When FeSi-type CoSi(210) surface (non-spin-polarized) is calculated with LDA, the E$_{surf}$ is 2.61 J m-2. When Pd8AuBi2 [C2/m] is calculated with r2SCAN+rVV10, the incompressibility is 149 GPa. We ran r2SCAN on Er$_{2}$CoAl$_{4}$Ge$_{2}$(001) surface [I4/mmm, no. 139] (non-spin-polarized) and found that its work function is 2.77 eV. We ran r2SCAN on the (112) surface of SrCrO4 [I41/a] (no spin) and found that its E$_{surf}$ is 0.51 J m-2. We ran r2SCAN on CoIr$_{16}$Si$_{15}$ [Cm, no. 8] and found that its rigidity modulus is 93 GPa and its E is 245 GPa. When rhombohedral Sb(01$\bar{1}$5) surface [R$\bar{3}$m, no. 166] is calculated with rev-vdW-DF2, the E$_{surf}$ is 0.41 J m-2. When LiNiNbO$_{4}$ [P4$_{1}$22, no. 91] is calculated with HSE06, the cell volume per atom is 11.0 Å3/atom. We ran r2SCAN on Mg2Al2Te2S3 [P-3m1] and found that its incompressibility is 26 GPa. We ran the study of adsorption in HSE06 (starting from r2SCAN's structures) on the (10-17) surface of Y2Hf2N3 [R-3m] and found that its HSE06 adsorption energy of O is -3.459 eV. We ran PBEsol on Al$_{5}$Ge [Cmmm, no. 65] and found that its calculated bandgap is 0.00 eV. We ran r2SCAN on HfZr [P$\bar{6}$m2, no. 187] and found that its ρ is 9.95 g cm⁻³, its formation energy ΔE$_{cp}$ relative to the most competing phases is 10 meV atom⁻¹, its atomisation energy per atom is 6.04 eV atom⁻¹ and its total DOS at the Fermi energy is 0.66 per eV per atom. We ran r2SCAN+U on interstitial O in CoCrO4 [Cmcm] and found that its binding energy of a single interstitial O atom is -1.45 eV, its relaxation volume of one O interstitial is 10.8 Å3, its change in the cell's net magnetic moment due to a single oxygen interstitial is 0.00 μ_B and its unsigned volume change induced by one extra oxygen atom is 10.8 Å3. We ran r2SCAN, Reuss's bound at 300 K on NaCl-type MnN and found that its bulk modulus (Reuss bound) at room temperature calculated with r²SCAN is 193.4 GPa. Experiment gives MnN (I4/mmm) a bulk modulus of 173 GPa (powder, X-ray diffraction in a diamond anvil cell). We ran HSE06 on CuInTeS [I212121] and found that its calculated E$_{g}$ (direct) is 0.78 eV. We ran r2SCAN on Nb$_{4}$CuSi(101) surface [P4/mcc, no. 124] and found that its E$_{surf}$ is 2.45 J m-2. We ran r2SCAN on ScVGe(001) surface [I4/mmm, no. 139] and found that its r2SCAN molecular adsorption energy of H$_{2}$ is -0.13 eV.